| formula | symmetry | system | theory | atomic volume [Å³ per atom] | lab value |
|---|---|---|---|---|---|
| CuNbWO6 | R3 | - | DFT-PBE | 12.3 | - |
| fluorite-type lanthanum dihydride | Fm3̄m, No. 225 | - | optB88-vdW | 15.0 | volume = 15.09 Å³/atom (diffraction) |
| rhombohedral lanthanum aluminate | - | - | vdW-DF | 11.5 | volume = 10.85 Å³/atom (diffraction) |
| rhombohedral Ni₃PtSi₄ | R3, No. 146 | -1.5% equibiaxial strain in (0001) | DFT-PBE | 12.3 | - |
| CuCo2AuSn2 | P-3m1 | - | DFT-PBE | 15.5 | - |
| Ga2AsSb | Pmm2 | +1.2% biaxial strain in the (100) plane | DFT-PBE | 27.3 | - |
| monoclinic GeSiN₂O | Cm, No. 8 | -3.6% equibiaxial strain in (001) | SCAN | 12.2 | - |
| tetragonal WHfS₅ | I4mm, No. 107 | at 2 gigapascals | WC | 32.8 | - |
| TaWMo2Si8 | Cmm2 | at 6 GPa | DFT-PBEsol | 13.3 | - |
| hexagonal VRbCl₃ | P6₃/mmc, No. 194 | +1.5% equibiaxial strain in (0001) | DFT-PBE | 28.3 | unstrained VRbCl3 (P63/mmc): volume = 25.77 Å³/atom (diffraction) |
| hexagonal copper(II) sulfide | P6₃mc, No. 186 | - | SevenNet-l3i5 (machine-learned potential) | 17.6 | CuS (P63/mmc): volume = 16.82 Å³/atom (55 K, diffraction) |
| orthorhombic Co₃Rh | Pmm2, No. 25 | +1.5% [001] uniaxial strain | MACE-MPA-0 (machine-learned potential) | 12.0 | - |
| cubic PbY₃C | Pm3̄m, No. 221 | - | DFT-PBEsol | 22.9 | - |
| InLiO | P4/mmm | at 2.5 GPa | DFT (LDA) | 12.5 | - |
| Sr2ZrNbO6 | I4/m | -1.2% biaxial strain in the (100) plane | DFT-PBE | 13.6 | - |
| K2Sn2Se5 | C2/c | +1% biaxial strain in the (010) plane | PET-OMat-S (machine-learned potential) | 32.1 | - |